ordered Cs₀.₅Rb₀.₅Cl(101̄0) surface (P3̄m1), film 8.0 angstroms in thickness / PBEsol / calculated E_gap: 4.56 eV
ZrSnS₂Se₂ (Pm), neutral Se monovacancy (VSe) (next to 2 Sn and 1 Zr), vs. pure elements, 24 atoms/cell / LDA / formation energy: 0.89 eV
Ge2InSbTe5 (P3m1), neutral Sb vacancy, 36-atom cell, from the pure elements / MACE-MPA-0 (machine-learned potential) (remark: doubtful: it includes the strain energy of another functional's geometry) / formation energy: 0.24 eV
ZrO₂ (zirconia) (Pca2₁), (100) surface plane, film 10.6 angstroms in thickness / HSE06@PBE / calculated Eg^dir: 5.630 eV [observed: bulk ZrO2 (monoclinic, P21/c): smallest direct gap = 5.3 eV (electron energy loss spectroscopy)]
rhombohedral lanthanum aluminate (R3̄c) / mBJ / calculated largest energy gap near the Fermi level: 4.395 eV / calculated energy gap between occupied and unoccupied states: 4.395 eV [observed: band gap = 5.6 eV (single crystal, optical measurement)]
Li2Sr2CTe (Pmn21), (100) surface, 6.2 Å film / PBE+D3(BJ) / ionization energy: 1.98 eV
ferroelectric LiNbO3 (R3c) / LDA / mean atomic volume: 10.2 A^3/atom [observed: volume = 10.62 Å³/atom (diffraction)]
La₂SO₆(001) surface (C2/c), film 4.0 angstroms in thickness / PBE / E_vac − E_CBM: 1.27 eV
silicon-XII, neutral vacancy (VSi) (site 1 of 2), vs. pure elements, 32 atoms/cell / PBE / formation energy: 2.62 eV
chalcopyrite copper gallium diselenide(110) surface, film 5.9 angstroms in thickness / WC / ionization energy: 5.35 eV
Mo (Im-3m), neutral Mo vacancy, 32-atom cell, from the pure elements / PBE (remark: doubtful) / formation energy: 2.74 eV [observed: Mo (Im-3m): vacancy formation energy = 3.2 eV (monovacancy formation enthalpy, quenching)]
Al6PN2As3 (P31m), neutral Al-on-As antisite, 36-atom cell / r2SCAN / mean outward displacement of first-shell atoms from the defect site: 0.029 Å / maximum atomic displacement in the host lattice: 0.405 Å